- LiCuGaAlS₄ (P222₁), P substitutional on S: the study of a defect (r2SCAN+rVV10, along one configuration coordinate) defect electron-phonon coupling strength (Huang-Rhys S) 4.7
- Ta₁₆Os₁₆Ir₁₆Zn₁₅Al (I4̄3m): DFT-r2SCAN shear modulus 110 GPa, Young's modulus 292 GPa
- gallium aluminum nitride Ga₃AlN₄ (I4̄2m): DFT-r2SCAN ΔH_f -0.9 eV/atom
- indium tin fluoride InSnF₅ (C2/c): HSEsol cell volume per atom 17 Å³ per atom
- palladium beryllium phosphide Pd₅Be₄P (Amm2), (0 0 1) surface: RPBE RPBE adsorption energy of H -0.39 eV, RPBE adsorption energy of S -1.67 eV, hydrogen adsorption energy minus sulfur adsorption energy calculated with the RPBE functional 1.28 eV
- InPO₄ (indium orthophosphate) (Pnma): DFT-r2SCAN bulk modulus B 37 GPa; vs lab value: InPO4 (Cmcm): bulk modulus = 97 GPa (powder, synchrotron XRD in a diamond anvil cell)
- RuVO₂F₆ (P1): r2SCAN+rVV10 net magnetic moment μ 0.0 μB/atom
- rubidium cadmium arsenide RbCdAs (P6₃/mmc): DFT-HSE06 theoretical band-gap energy 0.5 eV